Calculated properties

Crystal, Space group, System, experiment, Method, Remark, Result
B2 ScAl, -, -, -, DFT (r2SCAN), -, theoretical bandgap energy 0.00 eV
PbSi2, C2/m, -, -, rev-vdW-DF2, doubtful, density of states within about 0.2 eV of the Fermi energy 0.091 states/eV per atom
ZrHfN2, P-6m2, -, -, DFT-PBE, -, E_form -1.70 eV per atom
Ge2SiC3, Cm, -, -, PET-OMat-S (machine-learned potential), -, V/N 13.8 Å³/atom
LiNbO3-type ZnGeO3, R3c, -, -, GW (G0W0 from PBE), -, "theoretical direct gap Eg,dir 3.513 eV"
GaAlN2, P3m1, "biaxial ε∥ = +1.5%, (0001) plane", -, HSE06@PBE, -, theoretical bandgap energy 3.61 eV
T′-La4Ni3O8, -, "(100) plane strained biaxially by +2%, remaining dimensions unchanged", -, DFT-PBE, doubtful, density of states within about 0.4 eV of the Fermi energy 0.252 states/eV per atom; spin polarization around the Fermi energy -40.91 %; maximum site-projected spin moment 0.648 μB
Na6AsPS4Se4, P1, -, -, DFT-PBEsol, -, reciprocal of the direction-averaged inverse hole effective mass 0.837 mₑ
cubic perovskite YAlO3, Pm-3m, -, -, optB86b-vdW, -, CBM effective mass 0.46 mₑ
InGaAl2P4, R3m, -3% biaxial strain in the (0001) plane, -, DFT-PBEsol, -, "strain energy Es 21.86 meV/atom; average in-plane normal stress (+ tensile, − compressive) -5.623 GPa"
Cu3PTe4, I-42m, +2% biaxial strain in the (100) plane, -, DFT-PBEsol, -, V/N 25.4 Å³/atom
CoNiSi, F-43m, -, -, DFT-PBEsol, -, V/N 12.3 Å³/atom
LiAlO2, P3m1, -, "LiAlO2 (P41212): volume 10.43 Å³/atom (345 K, diffraction)", DFT-PBE, -, V/N 10.3 Å³/atom
famatinite Cu3SbS4, -, "biaxial ε∥ = -3%, (100) plane", -, PET-OMat-S (machine-learned potential), -, "strain energy Es 8.252 meV/atom; average in-plane normal stress (+ tensile, − compressive) -2.258 GPa"
CoV2S2Se2, Cm, -, -, DFT (LDA), -, theoretical bandgap energy 0.00 eV
TaNbO5, P2/m, "biaxial ε∥ = +2.4%, (001) plane", -, DFT (r2SCAN), doubtful, CBM effective mass 1.37 mₑ
AlNO4, P3_121, -, -, DFT-PBEsol, -, lowest optical phonon frequency at Γ (imaginary shown as negative) 87.74 cm⁻¹; average electronic part of the relative permittivity 3.003; static refractive index n(0) averaged over directions 1.733; optical birefringence (extraordinary minus ordinary) 0.029
LiVPO5, Aem2, -, -, DFT (r2SCAN), -, maximum site-projected spin moment 1.040 μB
HfTi3Al2C2, P3m1, -, -, DFT (LDA), doubtful: it includes the strain energy of another functional's geometry, E_form -0.76 eV per atom
ferroelectric LiTaO3, -, -1% strain applied along the [11-20] axis, -, DFT (LDA), doubtful, CBM effective mass 0.92 mₑ
NbMoTe4, -, "two-dimensional (2D) nanosheet, biaxially strained in plane by +2%", -, DFT (LDA), -, E_vac − EF 5.33 eV
IrRhCu6, P-6m2, -, -, DFT-PBEsol, -, density of states within about 0.2 eV of the Fermi energy 0.890 states/eV per atom
Sn2GeSi, P-4m2, "(001) plane strained biaxially by +1%, remaining dimensions unchanged", -, PBE+D3(BJ), without LO-TO splitting, ω_max(Γ) 319 cm⁻¹
WMo2N3, P-6m2, +2% biaxial strain in the (11-20) plane, -, DFT (r2SCAN), -, "density of states within about 0.4 eV of the Fermi energy 0.481 states/eV per atom; average in-plane normal stress (+ tensile, − compressive) 14.41 GPa"